According to DFT (PBE), the (11-20) surface of PtCuGaAs in P3m1 (3.8 Å film) has a calculated band gap of 0.00 eV.
According to DFT (PBE), the Sr4CuCoN4 (100) surface in C2/m, monoclinic (d_slab = 6.2 Å) has a calculated band gap of 0.16 eV.
According to DFT-LDA, an atomically thin sheet of Hf2VSe6 in C2/m, monoclinic (layer count 1) has a calculated band gap of 0.00 eV.
According to DFT-LDA, the Ru2IrCo (100) surface in I4/mmm, tetragonal (d_slab = 3.7 Å) has a calculated band gap of 0.00 eV.
At the HSE06@PBE level, KMgAs in P63mc, hexagonal shows a calculated band gap of 0.99 eV.
At the DFT (PBE) level, cesium hydrogen selenate (CsHSeO4) in P21/c, monoclinic shows a calculated band gap of 3.96 eV.
According to GW (G₀W₀@PBEsol), NaLi3H4 in Pm-3m, cubic has a calculated band gap of 5.31 eV.
According to DFT (PBEsol), Sn3Ge3P5N3 in P-6, hexagonal has a calculated band gap of 0.00 eV.
As measured, bulk GaN (P63mc) has a band gap of 3.34 eV. At the HSE06@PBE level, the (10-10) surface plane of gallium nitride (GaN) (d_slab = 13.8 Å) shows a calculated band gap of 2.88 eV.
According to HSE06@PBE, the In2AlSb3 (100) surface in I-4m2, tetragonal (d_slab = 4.6 Å) has a calculated band gap of 1.61 eV.
Experiment gives LiTaO3 (R3c) a band gap of 4.6 eV. According to HSE06@PBE, ferroelectric LiTaO3 in R3c has a calculated band gap of 5.67 eV.
In experiments on WMoS2Se2 (alloy, P63/mmc), the optical gap is 1.74 eV (nanostructure, UV-Vis absorbance). According to HSE06@PBE, an atomically thin sheet of WMoS2Se2 in Cm, monoclinic (number of layers: 2) has a calculated band gap of 1.69 eV.
At the HSE06@PBE level, the (11-20) surface of GaBNP in R3m (8.0 Å film) shows a calculated band gap of 1.70 eV.
According to HSE06@PBE, the SnGeSi4 (010) surface in Imm2, orthorhombic (H-terminated 4.0 Å slab) has a calculated band gap of 2.29 eV.
According to DFT-LDA, W2Ta2S3Te3Se2 in P3m1, trigonal has a calculated band gap of 0.00 eV.
At the r2SCAN meta-GGA level, K2WBr3Cl3 in Fmm2, orthorhombic shows a calculated band gap of 0.00 eV.
According to HSE06 hybrid DFT, MgAgAs-type ScAuSn has a calculated band gap of 0.34 eV.
Experimentally, ZnSnO3 (phase not stated) has a band gap of 3.5 eV (1e+20 carriers per cm³). At the HSE06 hybrid DFT level, ZnSnO3 in C2/m shows a calculated band gap of 3.21 eV.
Measurements on bulk CaF2 (Fm-3m) find a band gap of 11.8 eV (indirect). At the HSE06 hybrid DFT level, the fluorite calcium fluoride (111) surface (d_slab = 12.5 Å) shows a calculated band gap of 8.58 eV.
At the PW91 level, the Co2CSe (100) surface in Pmn21, orthorhombic (d_slab = 5.6 Å) shows a calculated band gap of 0.00 eV.
Experimentally, bulk InN (zincblende, F-43m) has a band gap of 0.61 eV (direct). At the DFT (PBEsol) level, the zinc-blende indium nitride (110) surface (d_slab = 5.3 Å) shows a calculated band gap of 0.64 eV.
According to RPBE, the HfWTe8 (100) surface in P422, tetragonal (d_slab = 19.8 Å) has a calculated band gap of 0.00 eV.
At the HSE06 hybrid DFT level, a thin (001)-oriented layer of silica (SiO2) (slab thickness of about 8 Å) shows a calculated band gap of 4.29 eV.
As measured, bulk CdTe (zinc blende, F-43m) has a band gap of 1.5 eV. According to PBE0@PBE, the (110) surface plane of cadmium telluride (CdTe) (d_slab = 11.7 Å) has a calculated band gap of 2.60 eV.